DFT results

Crystal  Symmetry  System  Theory  Remark  Result  experiment
fluorite-type platinum dialuminide  -  -  MS2  -  near-Fermi-level density of states (DOS, window half-width ≈ 0.2 eV) 0.385 states/eV per atom; Fermi velocity averaged over the Fermi surface 10.14 10⁵ m/s  -
orthorhombic NiSi (nickel monosilicide)  #59  +2.4% [010] uniaxial strain, lateral dimensions fixed  DFT-r2SCAN  -  near-Fermi-level density of states (DOS, window half-width ≈ 0.2 eV) 0.262 states/eV per atom; Fermi velocity averaged over the Fermi surface 5.947 10⁵ m/s; strain energy Es 4.850 meV atom⁻¹; uniaxial normal stress (compression negative) 5.785 GPa  -
tetragonal SiC (silicon carbide)  #119  -  DFT-PBE  doubtful  near-Fermi-level density of states (DOS, window half-width ≈ 0.2 eV) 0.208 states/eV per atom  -
PdSiAs  F-43m  -  DFT-r2SCAN  -  near-Fermi-level density of states (DOS, window half-width ≈ 0.2 eV) 0.500 states/eV per atom; Fermi velocity averaged over the Fermi surface 7.207 10⁵ m/s  -
cubic Ir₂La  #227  -  DFT (LDA)  doubtful  near-Fermi-level density of states (DOS, window half-width ≈ 0.2 eV) 0.556 states/eV per atom  -
tetragonal Cu₂Te₂Tl  #139  pressure: 3 GPa  SCAN  -  near-Fermi-level density of states (DOS, window half-width ≈ 0.2 eV) 0.295 states/eV per atom  -
Ta3SnS8  -  sheet, on the lattice of Ti3SnS8  DFT-PBEsol  doubtful  near-Fermi-level density of states (DOS, window half-width ≈ 0.2 eV) 0.503 states/eV per atom  -
ThCr2Si2-type As₂BaNi₂  -  -  DFT-PBE  -  near-Fermi-level density of states (DOS, window half-width ≈ 0.2 eV) 0.776 states/eV per atom  -
rhombohedral Cr₄MoN₅  #166  -  DFT-PBE  doubtful  near-Fermi-level density of states (DOS, window half-width ≈ 0.2 eV) 0.864 states/eV per atom  -
hexagonal Fe₆GaSn  #187  pressure: 2.5 GPa  DFT-PBEsol  -  near-Fermi-level density of states (DOS, window half-width ≈ 0.2 eV) 0.581 states/eV per atom; spin polarisation of the electronic states near the Fermi level -27.70 %; largest atomic spin magnetic moment 2.221 Bohr magnetons  -
Pb2FeTaO6  Pmm2  -2% biaxial strain in the (010) plane  DFT-PBEsol  not the ground state  near-Fermi-level density of states (DOS, window half-width ≈ 0.2 eV) 0.268 states/eV per atom; spin polarisation of the electronic states near the Fermi level -55.30 %; largest atomic spin magnetic moment 3.351 Bohr magnetons  unstrained Pb2FeTaO6 (alloy, R3m): ordered moment = 3.08 μB (for Fe, 10 K, neutron powder diffraction)
trigonal N₃TaWZr  #156  pressure: 20 GPa  DFT-PBE  -  near-Fermi-level density of states (DOS, window half-width ≈ 0.2 eV) 0.417 states/eV per atom  -